Computed values

With WC, we obtain for the MgSiO3(100) surface (C2/m) (film thickness 10.3 Å) an ionization energy of 6.5 eV.

With MACE-MPA-0+D3(BJ) (machine-learned potential), we obtain for Al4GeO8 (C2/m) a formation energy of -2.9 eV per atom.

With LDA, we obtain for In2BiF (P4/nmm) a density of states within about 0.4 eV of the Fermi level of 0.283 states/eV per atom.

Calculations on MgCuAl2 (Cmcm) with r2SCAN yield a density of states within about 0.4 eV of the Fermi level of 0.245 states/eV per atom.

With PET-MAD-S 1.6 (machine-learned potential), we obtain for the HfZrSi2(010) surface (P21/m) (film thickness 3.8 Å) a surface energy of 2.0 J/m².

With r2SCAN, we obtain for a neutral vacancy on the lithium sublattice (site 3 of 3) in layered Li2MnO3 (supercell size: 36 atoms, reference: pure elements) (remark: doubtful: it includes the strain energy of another functional's geometry) a formation energy of 5.0 eV.

Calculations on F substituting for O in Li3OCl (Pm-3m) (1 in 8) with SevenNet-0 (machine-learned potential) yield a substitution energy of -1.5 eV.

Calculations on Li2TaNbO6 (R3) with PBE0@PBE yield a calculated widest gap near the Fermi level of 6.155 eV and a calculated gap between filled and empty levels of 6.155 eV.

Calculations on a two-dimensional structure of TlGaSeTe (R3m) (1-layer-thick film) with PBE+D3(BJ) yield a cleavage energy of 0.3 J/m².

Calculations on the Ga2AlP2As(010) surface (Imm2) (film thickness 3.9 Å) with PBEsol yield an electron affinity of 3.7 eV.

Calculations on the Mo3InSe3(0001) surface (P63/m) (film thickness 11.1 Å) with PBE yield a work function of 4.3 eV.

As measured, Hf3N4 (I-43d) has a = 6.701 Å (powder X-ray diffraction). With r2SCAN, we obtain for Th3P4-type Hf3N4 a lattice constant a of 6.685 Å.

With rev-vdW-DF2, we obtain for WMo3Se2Te6 (Pm) a calculated widest gap near the Fermi level of 0.707 eV and a calculated gap between filled and empty levels of 0.707 eV.

With PBEsol, we obtain for neutral antisite phosphorus on the gallium sublattice (next to 3 As and 1 P) in Ga3PAs2 (Imm2) (30-atom host supercell) a mean outward shift of the defect site's first shell of neighbours of 0.048 Å and a largest shift of a host atom of 0.084 Å.

Calculations on C substituting for N (next to 4 Hf and 2 Zr) in Hf3ZrN4 (Pm-3m) (1 in 16) with r2SCAN yield a density of states within about 0.4 eV of the Fermi level of 0.289 states/eV per atom.

Experiment gives bulk CuSbSe2 (Pnma) a band gap of 1.09 eV. With PBE, we obtain for the (010) face of příbramite (CuSbSe2) (film thickness 8.1 Å) a calculated band gap of 0.4 eV.